Computed values

- M-TaYO4 (space group C2/c): r2SCAN (remark: doubtful: it includes the strain energy of another functional's geometry) ΔE (vs. P-4m2 phase) -232.7 meV per atom
- Nb2NiS5 (space group Cmcm), -1.5% (010) biaxial strain: PBE+D3(BJ) electronic density of states near the Fermi level (within about 0.4 eV) 0.292 states/eV per atom, total energy per atom referenced to zero strain 4.380 meV per atom, avg. in-plane stress (+ = tension) -2.372 GPa
- HfCs2I6 (space group Fm-3m): r2SCAN Voigt–Reuss–Hill shear modulus 5.68 GPa, Hill-averaged Young's modulus 14.35 GPa, elastic modulus C11 15.26 GPa, elastic modulus C12 7.52 GPa, elastic modulus C44 7.35 GPa
- NbVO5 (space group Cm), -1.2% biaxial strain in the (001) plane: PBE (remark: doubtful) hole conductivity effective mass (directional harmonic mean) 2.075 m_0
- rutile SnO2 (space group P42/mnm): PBE0@PBE calculated lowest direct bandgap 3.413 eV; vs experiment: band gap = 3.6 eV (rutile, single crystal)
- WMo2N3 (space group C2/m), +5.4% shear strain between [100] and [010]: LDA calculated E_gap 0.00 eV
- Zr4Nb3N7 (space group C2/m): PET-MAD-S 1.6 (machine-learned potential) softest optical mode frequency at q = 0 (negative if unstable) 91.86 cm⁻¹
- rock-salt SrTe (space group Fm-3m), +3% biaxial strain in the (001) plane, other dimensions held: HSE06@PBE calculated E_gap 2.54 eV; vs experiment: unstrained SrTe (Fm-3m): smallest direct gap = 3.6 eV (optical spectroscopy)
- diamond (C), (110) biaxial strain, ε∥ = +3%, ε⊥ = 0: PBE total energy per atom referenced to zero strain 35.50 meV per atom, avg. in-plane stress (+ = tension) 32.19 GPa
- PbIn2HgMg2 (space group Pm), -3% (010) biaxial strain: MACE-MPA-0 (machine-learned potential) total energy per atom referenced to zero strain 4.259 meV per atom, avg. in-plane stress (+ = tension) -0.857 GPa
- NbTaP2 (space group Pmm2), -2% (001) biaxial strain: PET-OMAD-S (machine-learned potential) total energy per atom referenced to zero strain 13.65 meV per atom, avg. in-plane stress (+ = tension) -7.070 GPa
- MgCdS2 (space group P3m1), +4.5% uniaxial strain along [11-20]: PBE total energy per atom referenced to zero strain 7.260 meV per atom, stress along the uniaxial loading direction (positive for tension) 2.170 GPa
- Sn2ZrPtS4Se4, sheet, +0.75% uniaxial strain in its plane, at right angles to a shortest lattice vector: PET-MAD-S 1.6 (machine-learned potential) total energy per atom referenced to zero strain 0.456 meV per atom, in-plane uniaxial stress (+ tensile, − compressive) 0.485 N/m
- Al3P2As (space group Cc): GFN1-xTB (tight binding) Voigt–Reuss–Hill shear modulus 35.35 GPa, Hill-averaged Young's modulus 90.67 GPa, maximum zone-centre vibrational frequency of the computational cell 401.3 cm⁻¹, total energy with respect to the Imm2-ordered phase 0.288 meV per atom
- InGaS2 (space group I222): PBEsol atomic volume 22.1 Å³/atom
- CuW3Ti2 (space group C2): PBEsol minimum first-shell distance around W 2.620 Å, longest W–neighbour distance in the first coordination sphere 2.933 Å